1. Cr2Si4O11 [P1]: r2SCAN+U average volume per atom 12.7 Å3/atom
2. Cs4CoNiP4 [C2/m]: r2SCAN+rVV10 average volume per atom 29.1 Å3/atom
3. CsPrHgSe3 [Cmcm]: r2SCAN meta-GGA average volume per atom 33.7 Å3/atom [experiment: volume = 31.99 Å³/atom (153 K, diffraction)]
4. V2O5 [Fdd2]: r2SCAN+rVV10 average volume per atom 16.0 Å3/atom [experiment: V2O5 (Pmmn): volume = 12.91 Å³/atom (diffraction)]
5. V2Fe5 [P6/mmm]: r2SCAN meta-GGA average volume per atom 12.6 Å3/atom
6. Cu2MoSe4 [I-42m]: optB86b-vdW average volume per atom 23.2 Å3/atom
7. Li2BC5 [P2/m]: DFT (PBE) average volume per atom 7.9 Å3/atom
8. KZnIr2O6 [P-31m]: r2SCAN meta-GGA average volume per atom 15.5 Å3/atom
9. ordered NbI2.25Cl0.75 [P1]: r2SCAN+D4 average volume per atom 31.8 Å3/atom
10. La4Cr3Os3O18 [Cm]: r2SCAN meta-GGA average volume per atom 12.4 Å3/atom
11. NaCa2YPb2 [P-4m2]: r2SCAN meta-GGA average volume per atom 34.5 Å3/atom
12. ThTi2H6 [Imm2]: r2SCAN meta-GGA average volume per atom 9.1 Å3/atom